Calculated properties

[DFT-PBEsol] LaTaO4 (space group I41/a), +2.4% biaxial strain in the (001) plane (remark: without LO-TO splitting): highest phonon wavenumber at q = 0 (without LO–TO splitting) = 795 1/cm [experimental value: unstrained LaTaO4 (P21/c): highest zone-centre phonon = 832 cm⁻¹ (polycrystal, 97.5% dense, infrared reflectivity fit)]
[WC] intermetallic MgPt₃Ag₂ (space group P-3m1): volume per atom = 15.9 Å³ per atom
[r2SCAN+rVV10] intermetallic AgNi₇ (space group P4/mmm): calculated bandgap energy = 0.00 eV
[r2SCAN-L] intermetallic NiAuIn₂ (space group P4/mmm), at a pressure of 10 GPa: DOS within ~0.2 eV of E_F = 0.279 states/eV per atom, average band velocity magnitude at E_F = 10.20 10⁵ m/s
[DFT-r2SCAN] δ′-niobium(III) nitride (space group P6₃/mmc): DOS within ~0.4 eV of E_F = 0.193 states/eV per atom, unscreened plasma energy averaged over polarisation directions = 3.100 eV, intraband plasma frequency ω_p (E ∥ ab) = 2.907 eV, Drude plasma frequency for light polarized along c = 3.455 eV, mean ρ_0 × λ over crystal directions = 25.00 10⁻¹⁶ Ω m², basal-plane ρλ = 28.56 10⁻¹⁶ Ω m² [experimental value: NbN (Fm-3m): plasma energy = 7.17 eV (film, 295 K, Drude-Lorentz fit to published optical spectra), plasma energy = 9.15 eV (film, Drude-Lorentz fit to a published dielectric function)]
[PET-OMat-S (machine-learned potential)] indium monoantimonide-IV (space group Cmcm), uniaxially strained by +2.4% along [100], zero transverse strain: E(ε) − E(0) = 4.816 meV/atom, tension-positive uniaxial stress = 2.085 GPa
[MACE-MPA-0 (machine-learned potential)] Pb₃Nb₂O₈ (lead niobium oxide) (space group R-3m): minimum optical phonon frequency ω_min at the Γ point (imaginary modes negative) = -57.35 1/cm
[r2SCAN-L] ZrTiTa₂Si₂ (zirconium titanium tantalum silicide) (space group P4mm): volume per atom = 17.4 Å³ per atom
[EAM (force field)] CoPt3Al4 (space group R3): minimum optical phonon frequency ω_min at the Γ point (imaginary modes negative) = 52.87 1/cm
[DFT-HSE06] NaLi₂Ta₃O₆ (sodium lithium tantalum oxide) (space group Cm) (remark: doubtful): m_e* = 1.16 mₑ
[DFT-PBEsol] intermetallic BaLaCu₄ (space group P6/mmm), with the lattice vectors of BaLaZn₄: minimum optical phonon frequency ω_min at the Γ point (imaginary modes negative) = 37.92 1/cm, 300 K lattice-scattering resistivity in the basal plane = 35.28 μΩ cm, phonon-limited resistivity along the c axis at 300 K = 176.4 μΩ cm, λ_ep = 0.574, electron mean free path at 300 K = 3.852 nm
[r2SCANh] InAs (space group Cmc21): calculated bandgap energy = 0.58 eV [experimental value: InAs (phase not stated): band gap = 0.36 eV (300 K, thermal band gap)]
[SCAN+rVV10] PbB₂HfSe₆ (space group R-3): enthalpy of formation = -0.49 eV atom⁻¹
[PET-OMat-S (machine-learned potential)] YLu₃Zr₂P₆ (yttrium lutetium zirconium phosphide) (space group Amm2): bulk modulus B_0 = 101 GPa
[DFT-PBEsol] Cd3In2GaSb3S3 (space group Cm): enthalpy of formation = -0.32 eV atom⁻¹
[SCAN+rVV10] FrOsF₆ (francium osmium fluoride) (space group R-3): largest local magnetic moment (spin contribution) = 2.249 μ_B
[DFT-HSE06] Sr₂Ba₂As₂O (space group I4/mmm): enthalpy of formation = -1.76 eV atom⁻¹
[PET-MAD-S 1.6 (machine-learned potential)] LaScSe₂ (lanthanum scandium selenide) (space group R3m) (remark: without LO-TO splitting): highest phonon wavenumber at q = 0 (without LO–TO splitting) = 227 1/cm
[DFT-HSE06] intermetallic TiPdNiIn (space group F-43m): minimum optical phonon frequency ω_min at the Γ point (imaginary modes negative) = 80.59 1/cm
[DFT-r2SCAN] BiInS3 (space group P21/m), -0.8% biaxial strain in the (010) plane: ε(0) = 34.5
[DFT-PBEsol] Ti6Mn3TlIn2 (space group Cmmm) (remark: without LO-TO splitting): highest phonon wavenumber at q = 0 (without LO–TO splitting) = 304 1/cm
[HISS] K2AlTlI6 (space group R3), on the lattice of K2ScTlI6: calculated bandgap energy = 2.98 eV
[optB88-vdW] Cu₅Si (pentacopper silicide) (space group P-62m): DOS within ~0.2 eV of E_F = 0.325 states/eV per atom
[MACE-MPA-0 (machine-learned potential)] intermetallic MgHfZnGa (space group Pmmm), +2.25% equibiaxial strain in (010): minimum optical phonon frequency ω_min at the Γ point (imaginary modes negative) = 99.22 1/cm
[DFT-r2SCAN] ordered W₀.₅Mo₀.₅Al (space group Pmmm) (remark: without LO-TO splitting): highest phonon wavenumber at q = 0 (without LO–TO splitting) = 383 1/cm
[OFR2] intermetallic InHfZn (space group I4mm): enthalpy of formation = -0.11 eV atom⁻¹
[WC] CdSr₃C₄N₈ (space group R-3m) (remark: doubtful): m_h* (harmonic average over directions) = 1.065 mₑ
[DFT-r2SCAN] SrHfO₃ (strontium hafnium oxide) (space group Cmcm), +3% equibiaxial strain in (001): maximum first-shell bond length around strontium = 2.755 Å, strain perpendicular to the (001) plane = -1.422 %
[WC] ordered Al₀.₅In₁.₅S₃ (space group Cm): calculated bandgap energy = 1.81 eV
[r2SCAN+D3(BJ)] InGaAl3Sb5 (space group R3m) (remark: doubtful: it includes the strain energy of another functional's geometry): enthalpy of formation = -0.21 eV atom⁻¹
[r2SCAN+rVV10] SrMgCo₂Si₂ (strontium magnesium cobalt silicide) (space group P-3m1): DOS within ~0.2 eV of E_F = 0.376 states/eV per atom, spin polarization near E_F = 16.38 %, largest local magnetic moment (spin contribution) = 0.645 μ_B
[DFT-r2SCAN] intermetallic NiPt₂Au₉ (space group C2/m): enthalpy of formation = 0.04 eV atom⁻¹